First-principles data

1. (10-10) Mo<sub>3</sub>CP<sub>2</sub> surface (space group R32), thickness t = 4.7 Å: DFT (PBEsol) work function 4.4 eV
2. TaNbS<sub>2</sub>Se<sub>2</sub> (space group Cm), two-dimensional crystal, 2 ML: DFT (PBEsol) work function 5.8 eV
3. TiVSi4 (space group P2/c), (001) surface, 11.5 Å film: MS2 work function 4.8 eV
4. (001) NiCu<sub>6</sub> surface (space group C2/m), thickness t = 7.6 Å: DFT (PBE) work function 4.5 eV
5. (110) RhCoAl<sub>2</sub> surface (space group P4/mmm), thickness t = 4.2 Å: DFT (PBE) work function 4.7 eV
6. TiVO4 (space group P-421m), (100) surface, 6.8 Å film: DFT (PBEsol) work function 5.4 eV
7. fully lithiated graphite (LiC<sub>6</sub>), (10-10) surface, thickness t = 11.2 Å: DFT (PBEsol) work function 5.5 eV
8. MnCuCdAl (space group P4mm), (110) surface, 8.0 Å film: DFT (PBEsol) work function 4.4 eV
9. (111) MnCo<sub>3</sub> surface (space group Pm-3m), thickness t = 7.9 Å: vdW-DF-C09 (remark: doubtful) work function 5.1 eV
10. HfWO4 (space group Cmmm), (010) surface, 7.0 Å film: DFT-LDA work function 4.0 eV
11. HfSnS<sub>2</sub>Se<sub>2</sub> (space group Pm), two-dimensional crystal, layer count 1: DFT-LDA (remark: doubtful) work function 6.0 eV
12. (110) HfTiN<sub>2</sub> surface (space group P4/mmm), thickness t = 4.3 Å: DFT (PBE) work function 2.4 eV
13. Ta<sub>3</sub>PtS<sub>8</sub>, two-dimensional crystal: DFT (PBEsol) work function 5.2 eV
14. (11-20) ZnFeTe<sub>2</sub> surface (space group P-3m1), thickness t = 4.2 Å: DFT (PBEsol) (remark: doubtful) work function 4.4 eV
15. (101) bct In surface, thickness t = 13.8 Å: DFT (PBE) work function 3.9 eV [experimental value: In (I4/mmm): work function = 4.12 eV]
16. Fe2CoNi (space group P4/mmm), (110) surface, 4.1 Å film: r2SCAN meta-GGA work function 4.8 eV
17. CuSe (space group Pmmn), two-dimensional crystal, 3 ML: PBE+D3 work function 4.9 eV
18. (110) Nb<sub>3</sub>Al<sub>8</sub> surface (space group C2/m), thickness t = 3.5 Å: DFT (PBE) work function 4.2 eV
19. TiSi, (010)-oriented film, with a thickness of about 10 Å: DFT (PBE) work function 3.6 eV
20. (001) Mo<sub>2</sub>CoS<sub>4</sub> surface (space group C2/m), thickness t = 10.8 Å: DFT (PBE) work function 5.1 eV
21. CrNbSe3S, sheet: HSEsol (remark: doubtful: this k-mesh is coarse for a metal) work function 5.4 eV
22. (010) BaSrBi surface (space group Imm2), thickness t = 10.4 Å: r2SCAN meta-GGA work function 2.2 eV
23. (11-20) NiFe surface (space group P-6m2), thickness t = 4.9 Å: r2SCAN+rVV10 work function 4.3 eV
24. (010) NbMo surface (space group Cmmm), thickness t = 18.2 Å: DFT (PBE) work function 4.1 eV